MACE-MPA-0 (machine-learned potential) run on B1 rubidium chloride finished: mean atomic volume = 37.0 Å³ per atom; vs measured: volume = 35.63 Å³/atom (diffraction)